DFT results

TiNi4P2 in P4_2/mnm, compare: elements; PBEsol; volume calculated with the PBEsol functional: 11.40 A^3/atom; E_f (PBEsol): -0.781 eV per atom; largest magnetic moment on any atom in GGA-PBEsol: 0.00 μB
TiNi6Zn in P4/mmm, compare: mixture; PBEsol; volume calculated with the PBEsol functional: 11.07 A^3/atom; E_f (PBEsol): -0.326 eV per atom; largest magnetic moment on any atom in GGA-PBEsol: 0.21 μB
BaBi2 in P21/m, compare: mixture; PBEsol; volume calculated with the PBEsol functional: 35.89 A^3/atom; E_f (PBEsol): -0.700 eV per atom
CsCl-type CsAu in Pm-3m, compare: structure; PBEsol; volume calculated with the PBEsol functional: 36.02 A^3/atom; E_f (PBEsol): -0.172 eV per atom [lab value: volume 38.71 Å³/atom (diffraction)]